magnesium carbonate (space group R$\bar{3}$c), temperature: 300 | Boltzmann equation in PET-OMat, on a structure that the potential relaxed and DFT didn't | relative weight of the Wigner coherence term in κ$_{lat}$ at room temperature (BTE with an ML interatomic potential): 2.73 % | relative contribution of four-phonon processes to the scattering of heat-carrying modes at room temperature, from the Boltzmann transport equation with a machine-learned potential: 12.7 % | MFP below which phonons contribute 50% of κ$_{lat}$ at room temperature (ML potential, BTE): 17.7 nm | aa component of the lattice thermal conductivity tensor at room temperature (phonon Boltzmann equation, ML interatomic potential): 14.71 W m⁻¹ K⁻¹ | κ$_{L}$ along b at room temperature (BTE, MLIP): 14.71 W m⁻¹ K⁻¹ | c-axis phonon thermal conductivity κ$_{ph}$ at room temperature (Boltzmann transport equation, MLFF): 14.95 W m⁻¹ K⁻¹ [measured: thermal conductivity = 5.83 W/(m K) (magnesite, polycrystal, 298 K), thermal conductivity = 7.95 W/(m K) (polycrystal, 99% dense, 308 K, measured on a machined disk)]
BaLuYO4 (space group P21/c), temperature: 300 | Boltzmann equation in PET-MAD, on a structure that the potential relaxed and DFT didn't | relative weight of the Wigner coherence term in κ$_{lat}$ at room temperature (BTE with an ML interatomic potential): 11.01 % | relative contribution of four-phonon processes to the scattering of heat-carrying modes at room temperature, from the Boltzmann transport equation with a machine-learned potential: 3.1 % | MFP below which phonons contribute 50% of κ$_{lat}$ at room temperature (ML potential, BTE): 53.4 nm | aa component of the lattice thermal conductivity tensor at room temperature (phonon Boltzmann equation, ML interatomic potential): 6.65 W m⁻¹ K⁻¹ | κ$_{L}$ along b at room temperature (BTE, MLIP): 3.56 W m⁻¹ K⁻¹ | c-axis phonon thermal conductivity κ$_{ph}$ at room temperature (Boltzmann transport equation, MLFF): 4.31 W m⁻¹ K⁻¹
stannite CZGS, temperature: 300 | Boltzmann equation in PET-MAD, on a structure that the potential relaxed and DFT didn't | relative weight of the Wigner coherence term in κ$_{lat}$ at room temperature (BTE with an ML interatomic potential): 2.02 % | relative contribution of four-phonon processes to the scattering of heat-carrying modes at room temperature, from the Boltzmann transport equation with a machine-learned potential: 17.7 % | MFP below which phonons contribute 50% of κ$_{lat}$ at room temperature (ML potential, BTE): 146.7 nm | aa component of the lattice thermal conductivity tensor at room temperature (phonon Boltzmann equation, ML interatomic potential): 7.60 W m⁻¹ K⁻¹ | κ$_{L}$ along b at room temperature (BTE, MLIP): 7.60 W m⁻¹ K⁻¹ | c-axis phonon thermal conductivity κ$_{ph}$ at room temperature (Boltzmann transport equation, MLFF): 7.30 W m⁻¹ K⁻¹
barium magnesium tungstate (space group Fm$\bar{3}$m), temperature: 300 | Boltzmann equation in PET-MAD, on a structure that the potential relaxed and DFT didn't | relative weight of the Wigner coherence term in κ$_{lat}$ at room temperature (BTE with an ML interatomic potential): 3.60 % | relative contribution of four-phonon processes to the scattering of heat-carrying modes at room temperature, from the Boltzmann transport equation with a machine-learned potential: 6.4 % | MFP below which phonons contribute 50% of κ$_{lat}$ at room temperature (ML potential, BTE): 36.3 nm | aa component of the lattice thermal conductivity tensor at room temperature (phonon Boltzmann equation, ML interatomic potential): 8.14 W m⁻¹ K⁻¹ | κ$_{L}$ along b at room temperature (BTE, MLIP): 8.14 W m⁻¹ K⁻¹ | c-axis phonon thermal conductivity κ$_{ph}$ at room temperature (Boltzmann transport equation, MLFF): 8.14 W m⁻¹ K⁻¹